In experiments on NaAlH4 (phase not stated), the density is 1.28 g/cm³ (experimental density, tetragonal). Within HSE06, NaAlH4 in P21/c is found to have a computed direct gap E_g^dir of 5.13 eV, a calculated density of 1.48 g/cm^3 and a signed distance to the hull of all other phases (positive above) of 25 meV atom⁻¹.

Within r2SCAN, CuIrNb2O8 in Imm2 is found to have a max. atomic moment of 0.75 Bohr magnetons, a net magnetization of 0.17 T, a modulus of the electron spin polarization P(E_F) of 71 % and a magnetic energy difference ΔE = E_other − E_FM (lowest-energy other order) of 5 meV per magnetic atom.

glaserite-type K3LuV2O8 was studied in PBE, where its total magnetic moment per atom equals 0.0 μB per atom.

Within r2SCAN, Pd2HgIn intermetallic in Pm-3m, no. 221 is found to have a total magnetic moment per atom of 0.0 μB per atom.

LiMnH2F6 in P-1, no. 2 was studied in r2SCAN+rVV10 (remark: the magnetic order is undecided), where its total magnetic moment per atom equals 0.0 μB per atom.

Within PBEsol+DMFT at 600 K, Li2CrI4 in C2/m (double counting: following, kelvin: 600) is found to have a magnetic-ion share of the DOS at whichever edge of that gap has the smaller share of 57 %.

MgFeCrO4 in P4122 was studied in r2SCAN, where its total magnetic moment per atom equals 0.3 μB per atom.

CrWF6 in Fm-3m was studied in r2SCAN+U, where its computed band-gap energy equals 2.0 eV.

In the lab, ZnGeP2 (I-42d) shows a band gap of 2.2 eV (chalcopyrite, 298 K). chalcopyrite ZGP was studied in r2SCANh, where its computed band-gap energy equals 1.9 eV.

Within r2SCAN, potassium sodium osmium oxide (K4Na2Os2O11) in P4mm, no. 99 is found to have a calculated density of 4.42 g/cm^3, a signed distance to the hull of all other phases (positive above) of -15 meV atom⁻¹ and a cohesive energy of 4.33 eV atom⁻¹.

TlNi3CoO8 in R-3m was studied in r2SCAN+rVV10, where its calculated density equals 5.35 g/cm^3, its signed distance to the hull of all other phases (positive above) equals 31 meV atom⁻¹ and its cohesive energy equals 4.51 eV atom⁻¹.

Experiment gives Mn2V2O7 (beta, monoclinic thortveitite-like, C2/m) a band gap of 1.75 eV (powder, UV-vis diffuse reflectance). Within r2SCAN, manganese pyrovanadate (Mn2V2O7) in C2/m, no. 12 is found to have a computed band-gap energy of 2.0 eV.